Simulation summary

In the lab, HfMo2 (Fd-3m) shows a formation enthalpy of -19.2 kJ/mol, or -0.06633 eV/atom (powder, high-temperature direct synthesis calorimetry). When HfMo2 in Fd-3m is calculated with r2SCAN meta-GGA, the ΔE_f is -0.17 eV/atom.
We ran r²SCAN+rVV10 on tetragonal BaSnSb2 in I4/mcm, #140 and found that its ΔE_f is -0.67 eV/atom.
Measurements on FePt (P4/mmm) find a formation enthalpy of -46 kJ/mol (high-temperature direct synthesis calorimetry). We ran r2SCAN meta-GGA on tetragonal iron platinum in I4_1/amd, #141 and found that its ΔE_f is -0.28 eV/atom.
We ran r²SCAN+rVV10 on CsAgCdCl4 in P21/m and found that its ΔE_f is -1.44 eV/atom.
When rhombohedral Cs6SBr4 in R-3c, #167 is calculated with r²SCAN+rVV10, the ΔE_f is -1.78 eV/atom.
We ran r²SCAN+rVV10 on monoclinic CsRb3Ag2Sb2 in Pm, #6 and found that its ΔE_f is -0.47 eV/atom.
We ran r2SCAN meta-GGA on cubic Sr4CaRu3O12 in Im-3m, #229 and found that its ΔE_f is -2.20 eV/atom.
When Li3VSe4 in P-43m is calculated with r²SCAN+rVV10, the ΔE_f is -1.06 eV/atom.
When orthorhombic CuMgPu2O8 in Cmmm, #65 is calculated with r²SCAN+U, the ΔE_f is -2.34 eV/atom.
When NaCl·2H2O in P21/c is calculated with r²SCAN+rVV10, the ΔE_f is -1.33 eV/atom.
When monoclinic Na4Cd2Si3O10 in C2/c, #15 is calculated with r2SCAN meta-GGA, the ΔE_f is -2.38 eV/atom.
When triclinic La12Mn3Al4Se28 in P1, #1 is calculated with r²SCAN+rVV10, the ΔE_f is -1.87 eV/atom.
When monoclinic Sr4Nb5O15 in C2/m, #12 is calculated with r2SCAN meta-GGA, the ΔE_f is -3.12 eV/atom.
When Ag2ScCl5 in Cmcm is calculated with r²SCAN+rVV10, the ΔE_f is -1.51 eV/atom.
Measurements on RbH (Fm-3m) find a formation enthalpy of -54 kJ/mol. We ran r2SCAN meta-GGA on cubic rubidium hydride in Pm-3m, #221 and found that its ΔE_f is -0.22 eV/atom.
When Sc11Rh4In9 in Cmmm is calculated with r2SCAN meta-GGA, the ΔE_f is -0.75 eV/atom.
When orthorhombic Rb2KTiBr6 in Pmmn, #59 is calculated with r²SCAN+U+rVV10, the ΔE_f is -1.76 eV/atom.
When SrCaSn2Te4 in P2/m is calculated with r²SCAN+rVV10, the ΔE_f is -1.07 eV/atom.
We ran r²SCAN+rVV10 on monoclinic NaLiHgTe2 in C2/m, #12 and found that its ΔE_f is -0.72 eV/atom.
We ran r²SCAN+rVV10 on monoclinic Y4BiSbSe2 in P2/m, #10 and found that its ΔE_f is -1.65 eV/atom.
We ran r2SCAN meta-GGA on triclinic Ca13Zn2 in P-1, #2 and found that its ΔE_f is -0.03 eV/atom.
When monoclinic Na3V3O8 in C2/m, #12 is calculated with r²SCAN+U, the ΔE_f is -2.40 eV/atom.
We ran r2SCAN meta-GGA on monoclinic Sr2HoTaO6 in P2_1/c, #14 and found that its ΔE_f is -3.49 eV/atom.
We ran r2SCAN meta-GGA on orthorhombic Sr4GaSi3 in Pmm2, #25 and found that its ΔE_f is -0.55 eV/atom.
When tetragonal La2Ni3AlSn4 in P-4m2, #115 is calculated with r2SCAN meta-GGA, the ΔE_f is -0.57 eV/atom.
When rhombohedral Ni4Ga3 in R-3, #148 is calculated with r2SCAN meta-GGA, the ΔE_f is -0.34 eV/atom.
We ran r²SCAN+U on NaU(SO4)2·H2O in P3221 and found that its ΔE_f is -1.98 eV/atom.
When orthorhombic Ca3LaAu2 in Pmc2_1, #26 is calculated with r2SCAN meta-GGA, the ΔE_f is -0.62 eV/atom.
We ran r²SCAN+rVV10 on Mn2TaSe6 in C2/m and found that its ΔE_f is -0.75 eV/atom.
When Mg4IrPdGe2 in P-6m2 is calculated with r2SCAN meta-GGA, the ΔE_f is -0.50 eV/atom.
We ran r2SCAN meta-GGA on Ba2PrOsO6 in Fm-3m and found that its ΔE_f is -2.64 eV/atom.
We ran r2SCAN meta-GGA on monoclinic Ca3Ce2UN6 in C2/m, #12 and found that its ΔE_f is -1.58 eV/atom.